compound & space group & system & observed & theory & remark & result \\
\hline
Pt₃ZnO₆ & Cmmm & uniaxially strained by +1.5% along [100], zero transverse strain & - & PBEsol & doubtful: the gap is so narrow that the bands may be inverted & hole mass (harmonic mean over directions) 0.887 m_e \\
KGeAsCl₂ & P6̄m2 & P = 1.5 GPa & - & PET-MAD-S 1.6 (machine-learned potential) & - & volume 27.4 Å³/atom \\
TaVS₅ & Pmm2 & P = 3 GPa & - & LDA & - & density of states within about 0.4 eV of the Fermi level 0.601 states/eV per atom; spin polarisation near the Fermi level 1.80 %; largest spin moment on one atom 0.140 μB \\
ordered PbZr₀.₅Ti₀.₅O₃ & P4/mmm & - & - & r2SCAN+rVV10 & - & calculated band gap 2.66 eV \\
Co₃Ti₂Si₄ & P3̄m1 & - & - & MACE-MPA-0 (machine-learned potential) & - & bulk modulus 155 GPa \\
PtPdNiSi & Pmc2₁ & - & - & RPBE & - & energy of formation -0.31 eV/atom \\
Ge₃C & P4̄m2 & - & - & GFN1-xTB (tight binding) & - & volume 18.3 Å³/atom \\
Ti₂WSi₂Ge₄ & C2 & uniaxially strained by +2.4% along [010], zero transverse strain & - & PBEsol & - & calculated band gap 0.00 eV \\
NbN & I41md & - & NbN (hexagonal epsilon-NbN, P63/mmc): Poisson's ratio = 0.272 (ceramic, 300 K, ultrasonic interferometry), longitudinal speed of sound = 8.77 km/s (ceramic, 300 K, ultrasonic interferometry), transverse speed of sound = 4.91 km/s (ceramic, 300 K, ultrasonic interferometry), Debye temperature = 738 K (ceramic, 300 K, from elastic constants, ultrasonic interferometry) & SevenNet-0 (machine-learned potential) & - & elastic constant C44 128.6 GPa; Poisson's ratio (Hill average) 0.298; longitudinal speed of sound in a polycrystal 7.913 km/s; transverse speed of sound in a polycrystal 4.243 km/s; elastic Debye temperature 632.8 K \\
CoPtPdNi & Pmmm & - & - & PET-OMat-S (machine-learned potential) & - & lowest optical phonon at the zone centre (negative if imaginary) 114.2 cm⁻¹ \\
AlB2-type titanium diboride & P6/mmm & - & - & SevenNet-0 (machine-learned potential) & - & lowest optical phonon at the zone centre (negative if imaginary) 349.8 cm⁻¹ \\
1T-platinum diselenide & - & ε_biax = +1.5% in the (0001) plane & - & r²SCAN & - & density of states within about 0.2 eV of the Fermi level 0.198 states/eV per atom; mean Fermi velocity 4.802 10⁵ m/s \\
HfSnTi₂O₈ & P2 & - & - & PBEsol & - & volume 12.6 Å³/atom \\
Ga₇BP₈ & Pm & at the lattice parameters of Ga₇BAs₈ & - & HSE06@PBE & - & calculated smallest direct gap 1.531 eV \\
MgS (magnesium sulphide) & P6₃mc & - & MgS (niningerite, Fm-3m): formation enthalpy = -348 kJ/mol (298.15 K) & r²SCAN & - & energy of formation -1.67 eV/atom \\
melilite-type Sr₂MgGe₂O₇ & - & uniaxial strain ε = +0.5% along [001] & - & PBEsol & - & energy relative to the unstrained cell 0.084 meV/atom; uniaxial stress, positive in tension 0.543 GPa \\
MoMnNi2 & Pmmm & - & - & MACE-MPA-0 (machine-learned potential) & not the ground state & volume 12.5 Å³/atom \\
ScAsSe₂Te & - & freestanding sheet & - & PBEsol & doubtful & electron affinity 5.10 eV \\
ordered Ba₀.₅Sr₀.₅Zr₀.₅Ti₀.₅O₃ & Pmm2 & - & - & LAK & - & hole mass (harmonic mean over directions) 1.389 m_e \\
Ti2SiGeO8 & Immm & +1% biaxial strain in the (001) plane & - & PET-MAD-S 1.6 (machine-learned potential) & - & volume 9.6 Å³/atom \\
SnTiS2Se2 & P3m1 & -1% biaxial strain in the (0001) plane & - & rVV10 & - & energy relative to the unstrained cell 1.991 meV/atom; mean in-plane stress, positive in tension -1.342 GPa \\
BiTeCl (bismuth telluride chloride) & - & freestanding sheet, uniaxial strain of +1.6% parallel to the shortest primitive vector, no Poisson relaxation & - & SCAN & - & energy relative to the unstrained cell 0.889 meV/atom; uniaxial stress, positive in tension 0.424 N/m \\
Zr3TiN2 & Pm & -1.2% biaxial strain in the (010) plane & - & PBEsol & - & longest distance from Ti to its first shell of neighbours 2.103 Å; strain normal to the (010) plane 0.689 % \\
ordered W₀.₅Mo₀.₅Te₂ & P6̄m2 & (0001)-plane biaxial strain: +3%, cell clamped out of plane & - & LDA & - & mean electron mass 0.74 m_e \\